Compound & Space group & Case & Theory & Remark & Result & measured \\
\hline
Sn3S2Se & C2/c, #15 & - & SevenNet-0 (machine-learned potential) & - & energy difference ΔE with respect to the Immm ordered configuration -3.788 meV per atom & - \\
Ta6NbC7 & Immm & +1% biaxial strain in the (001) plane, other dimensions held & MACE-MPA-0 (machine-learned potential) & - & total energy per atom referenced to zero strain 5.999 meV per atom; average in-plane stress (σxx + σyy)/2 (tensile > 0) 8.335 GPa & - \\
Ru2Ir & P-3m1, #164 & - & PW91 & - & DOS near EF (about ±0.2 eV) 0.968 states/eV per atom; average band velocity magnitude at EF 5.839 10⁵ m/s & - \\
AlB7N8 & Fmm2, #42 & - & PBE+D3(BJ) & - & average electron effective mass 0.93 mₑ & - \\
cubic PTO & - & started as Pm-3m & WC & doubtful: it includes the strain energy of another functional's geometry & heat of formation -2.4 eV atom⁻¹ & PbTiO3 (P4mm): formation enthalpy = -1195 kJ/mol (298 K) \\
Li2SrMgP2O8 & P-3 & - & DFT (r2SCAN) & doubtful & harmonic mean of the directional hole effective masses 4.877 mₑ & - \\
HfWSi2 & Pmmm, #47 & at 3 GPa & PET-OMat-S (machine-learned potential) & - & volume 16 A^3/atom & - \\
Ba2TiSnO6 & P4/mmm, #123 & - & DFT (PBEsol) & - & unit-cell parameter a 4.067 Å; lattice constant c 8.098 Å; crystal density 6.659 g/cm^3; mean nearest-neighbour (NN) spacing 2.166 Å; smallest first-neighbour distance of titanium 1.947 Å; longest Ti bond length in the first coordination shell 2.034 Å & - \\
AgCuAs2S2 & Pmn21, #31 & -0.5% uniaxial strain along [100] & DFT (PBEsol) & - & longest Ag bond length in the first coordination shell 2.523 Å; mean strain normal to the load axis 0.157 % & - \\
bismuth sodium titanate & R3, #146 & - & DFT (r2SCAN) & - & theoretical band gap 3.1 eV & NaBiTi2O6 (alloy, R3c): band gap = 3.26 eV (diffuse reflectance) \\
Na2TaNbO6 & R-3, #148 & - & GW (G₀W₀@PBEsol) & - & theoretical band gap 3.5 eV & - \\
trechmannite (AgAsS2) & - & - & HSE06@PBE & - & theoretical band gap 1.9 eV & AgAsS2 (phase not stated): band gap = 2.11 eV (295 K, indirect, polarization parallel to crystal axis, indirect absorption edge) \\
Sr2SiN2Cl2 & C2/m, #12 & - & DFT (PBE) & - & volume 23 A^3/atom & - \\
Sr2HfNbO6 & I4/m, #87 & -2.25% biaxial strain in the (100) plane & DFT (r2SCAN) & - & volume 13 A^3/atom & - \\
SnSi3C4 & P-43m, #215 & at 8 GPa & GW (G₀W₀@PBE) & - & theoretical band gap 2.5 eV & - \\
ilmenite-type magnesium metagermanate & R-3, #148 & at 2.5 GPa & DFT (LDA) & - & harmonic mean of the directional hole effective masses 1.976 mₑ & - \\
IrPS & Pmn21, #31 & - & PET-MAD-S 1.6+D3(BJ) (machine-learned potential) & - & volume 16 A^3/atom & - \\
niobium diselenide & - & 2D form, +2% uniaxial strain along a shortest lattice vector & DFT (PBE) & - & mean nearest-neighbour (NN) spacing 2.609 Å; distance between the outermost atomic planes 3.342 Å; smallest first-neighbour distance of niobium 2.609 Å; longest Nb bond length in the first coordination shell 2.626 Å; in-plane transverse strain -0.757 % & - \\
bismuth trichloride & - & 2D form, +1.6% uniaxial strain in its plane, at right angles to a shortest lattice vector, other dimensions held & DFT (LDA) & - & electron affinity χ 4.6 eV & - \\
GaFeO3 & R-3, #148 & -4.5% uniaxial strain along [1-100], other dimensions held & DFT (PBEsol) & - & magnetization M 0.0 μB/atom & unstrained GaFeO3 (orthorhombic Pc2_1n, Pna21): saturation moment per atom = 0.09 μB (ceramic, 5 K, vibrating sample magnetometry) \\
rubidium iodide & P63/mmc, #194 & at 1 GPa & PBE+D3 & - & B0 13 GPa & RbI (Fm-3m) at ambient pressure: bulk modulus = 10.6 GPa (300 K) \\
SnSi2O6 & C222, #21 & +4.5% biaxial strain in the (001) plane, other dimensions held & DFT (PBEsol) & - & mean nearest-neighbour (NN) spacing 1.688 Å; smallest first-neighbour distance of oxygen 1.652 Å; longest O bond length in the first coordination shell 1.663 Å & - \\
HfPtSSe3 & - & 2D form, +1% biaxial strain in its plane & DFT (PBE) & - & total energy per atom referenced to zero strain 1.920 meV per atom; average in-plane stress σ2D (+ tensile, − compressive) 0.796 N/m & - \\
TiTaCu6 & Pmm2 & - & EAM (force field) & doubtful: it relaxed to a cell whose proportions differ from the given one's by over 8% & B0 122 GPa & - \\